DFT results

In experiments on WSe2 (1H monolayer, P63/mmc), the hole mass is 0.4 m_e (monolayer, doped, scanning SET compressibility). revPBE gives 2H-WSe<sub>2</sub> (No. 194) a hole effective mass (harmonic mean over directions) of 0.802 m0. LDA+U gives strontium titanium oxide (SrTiO<sub>3</sub>) (No. 99) (remark: doubtful) a hole effective mass (harmonic mean over directions) of 1.148 m0. PBEsol predicts that SnMgGe2N4 (Cm) has a hole effective mass (harmonic mean over directions) of 0.796 m0. optB86b-vdW gives WMoSe<sub>2</sub>S<sub>2</sub> (No. 187) (superlattice with 2/2 periodicity) (remark: doubtful) a hole effective mass (harmonic mean over directions) of 0.853 m0. PBE gives Ge<sub>2</sub>STe (No. 8) (remark: doubtful) a hole effective mass (harmonic mean over directions) of 0.069 m0. PBEsol gives lead titanium oxide (PbTiO<sub>3</sub>) (No. 38) a hole effective mass (harmonic mean over directions) of 0.450 m0. revPBE predicts that cubic HfO<sub>2</sub> has a hole effective mass (harmonic mean over directions) of 0.721 m0. LDA predicts that rubidium silver yttrium fluoride (RbAgY<sub>2</sub>F<sub>8</sub>) (No. 10) (superlattice with 1/1 periodicity) (remark: doubtful) has a hole effective mass (harmonic mean over directions) of 5.438 m0. PBEsol gives magnesium zinc tin oxide (MgZnSn<sub>2</sub>O<sub>6</sub>) (No. 6) (superlattice with 1/1 periodicity) a hole effective mass (harmonic mean over directions) of 2.485 m0. PBE gives Zn4S2SeTe (Pm) a hole effective mass (harmonic mean over directions) of 0.306 m0, an arithmetic mean of the Voigt and Reuss shear moduli of 27.15 GPa, an aggregate Young's modulus Y (VRH) of 70.46 GPa, a Poisson's ratio (Voigt–Reuss–Hill average) of 0.298, a longitudinal wave velocity of the polycrystalline aggregate of 4.464 km s⁻¹ and a S-wave velocity of the polycrystalline material of 2.397 km s⁻¹. GLLB-SC gives strontium magnesium zinc nitride (SrMgZnN<sub>2</sub>) (No. 10) (superlattice with 1/1 periodicity) a hole effective mass (harmonic mean over directions) of 0.472 m0. WC predicts that GaBP2 (P3m1) (remark: doubtful: the gap is so narrow that the bands may be inverted) has a hole effective mass (harmonic mean over directions) of 0.320 m0.